Compound, Space group, System, Functional, Remark, Result, experimental value
Zr2SeS, "Imm2, no. 44", in the Ti2SeS lattice, r²SCAN, -, density of states within about 0.2 eV of the Fermi energy 0.088 states/eV per atom, -
SeI2, "P42/mnm, no. 136", -, LDA, -, calculated Eg 0.76 eV, -
rhombohedral LaAlO3, "R-3c, no. 167", under 6 GPa pressure, HSE06, -, calculated direct band gap 5.509 eV, "LaAlO3 (R-3c) at ambient pressure: band gap 5.6 eV (single crystal, optical measurement)"
ScGa3N4, "Pm, no. 6", -, mBJ, -, mh* (harmonic average over directions) 0.687 m0, -
Re2SSe3, -, sheet, PBEsol+SOC, -, calculated Eg 0.00 eV, -
AlN, P63/mmc, +1.5% uniaxial strain along [11-20], PET-MAD-S 1.6 (machine-learned potential), without LO-TO splitting, maximum zone-center phonon frequency (no LO-TO splitting) 780 1/cm, "AlN (F-43m): highest zone-centre phonon 646 cm⁻¹ (film, infrared spectroscopic ellipsometry)"
AlBNP, Pmm2, -, PBEsol, -, V/N 11.1 Å3/atom, -
BaCu2O2, I41/amd, "-4.5% biaxial strain in the (100) plane, other dimensions held", r²SCAN, -, mean nearest-neighbor separation 1.929 Å; smallest first-neighbour distance of barium 2.450 Å; longest Ba bond length in the first coordination shell 2.863 Å, -
Ge3Si3N8, "P31c, no. 159", +2% isotropic strain within the (0001) plane, GLLB-SC, -, calculated direct band gap 4.982 eV, -
In4Se3S, "P-6m2, no. 187", -, PET-MAD-S 1.6+D3(BJ) (machine-learned potential), -, E_form -0.69 eV atom⁻¹, -
Co2C, "Pnnm, no. 58", +2.4% isotropic strain within the (001) plane, PET-OMAD-S (machine-learned potential), -, elastic strain energy 12.94 meV/atom; mean biaxial stress (tension positive) 9.152 GPa, -
Sn4S7Se, "R3m, no. 160", -, MACE-MPA-0+D3(BJ) (machine-learned potential), -, E_form -0.54 eV atom⁻¹, -